Simulation summary

Calculations on Co$_{4}$PdFe (space group Pmm2, orthorhombic) with DFT (PBEsol) yield a heat of formation of 0.04 eV per atom.

With r2SCAN+SOC, we obtain for Zr4NbC5 (space group I4/m) (remark: doubtful: it includes the strain energy of another functional's geometry) a heat of formation of -1.01 eV per atom.

With HSE06 hybrid DFT, we obtain for Mg$_{3}$Y$_{3}$CuSi$_{2}$ (space group P-62m, hexagonal) (remark: doubtful: it includes the strain energy of another functional's geometry) a heat of formation of -0.59 eV per atom.

With BLYP, we obtain for Ir$_{3}$Ni$_{2}$Cu (space group P3m1, trigonal) (remark: doubtful: it includes the strain energy of another functional's geometry) a heat of formation of 0.14 eV per atom.

With RPA@r2SCAN, we obtain for NiO2 (space group Fm-3m) a heat of formation of -0.24 eV per atom.

With WC, we obtain for ordered Sn$_{0.5}$Si$_{0.5}$O$_{2}$ (space group P4$_{1}$22, tetragonal) (remark: doubtful: it includes the strain energy of another functional's geometry) a heat of formation of -1.95 eV per atom.

Calculations on La$_{4}$PdPt$_{3}$Si$_{4}$ (space group Cc, monoclinic) with DFT (PBEsol) yield a heat of formation of -1.11 eV per atom.

Calculations on FeNi6Sb (space group P4/mmm) with PET-OMat-S (machine-learned potential) yield a heat of formation of -0.09 eV per atom.

Calculations on IrGa (space group R-3m, rhombohedral) with optB88-vdW yield a heat of formation of -0.24 eV per atom. Experimentally, IrGa (Pm-3m) has a formation enthalpy of -86.6 kJ/mol, or -0.449 eV per atom (give or take 0.019, by direct synthesis calorimetry).

Calculations on TiRuP$_{2}$O$_{8}$ (space group Amm2, orthorhombic) with DFT (PBEsol) yield a heat of formation of -1.53 eV per atom.

With DFT (PBEsol), we obtain for Rh$_{2}$Pt$_{2}$Ni$_{3}$Al$_{7}$ (space group P4/mmm, tetragonal) a heat of formation of -0.86 eV per atom.

With DFT (PBEsol), we obtain for V$_{3}$W$_{2}$C$_{2}$N$_{3}$ (space group R3m, rhombohedral) a heat of formation of -0.52 eV per atom.

With DFT (PBEsol), we obtain for Ag$_{2}$ZnS$_{2}$ (space group P2$_{1}$/c, monoclinic) a heat of formation of -0.20 eV per atom.

Calculations on SrPtBr$_{6}$ (space group R-3, rhombohedral) with DFT-LDA (remark: doubtful: it includes the strain energy of another functional's geometry) yield a heat of formation of -1.22 eV per atom.

With HSE06 hybrid DFT, we obtain for ZrSiS4 (space group I41/amd) a heat of formation of -1.13 eV per atom.

Calculations on In2SnTe (space group I-42d) with r2SCAN meta-GGA yield a heat of formation of -0.24 eV per atom.

Calculations on HfZrN$_{2}$O (space group I4mm, tetragonal) with SevenNet-0+D3(BJ) (machine-learned potential) yield a heat of formation of -2.12 eV per atom.

With DFT (PBEsol), we obtain for NaSr$_{3}$Pd (space group I4mm, tetragonal) a heat of formation of -0.18 eV per atom.

Calculations on PtNi$_{3}$Se$_{6}$ (space group R3, rhombohedral) with DFT (PBEsol) yield a heat of formation of -0.30 eV per atom.

With r2SCAN meta-GGA, we obtain for Mn$_{6}$GaGe (space group P-6m2, hexagonal) a heat of formation of -0.09 eV per atom.

With TPSS, we obtain for Sb$_{2}$Al$_{5}$P$_{4}$As$_{3}$ (space group R3m, rhombohedral) (remark: doubtful: it includes the strain energy of another functional's geometry) a heat of formation of -0.24 eV per atom.

With SevenNet-l3i5 (machine-learned potential), we obtain for MgAs2 (space group Cmce) a heat of formation of -0.29 eV per atom.

Calculations on NaBiS$_{2}$ (space group Cm, monoclinic) with PET-OMAD-S (machine-learned potential) yield a heat of formation of -0.67 eV per atom.

With r2SCAN+D3(BJ), we obtain for InGa$_{4}$AlAs$_{6}$ (space group Pmm2, orthorhombic) (remark: doubtful: it includes the strain energy of another functional's geometry) a heat of formation of -0.44 eV per atom.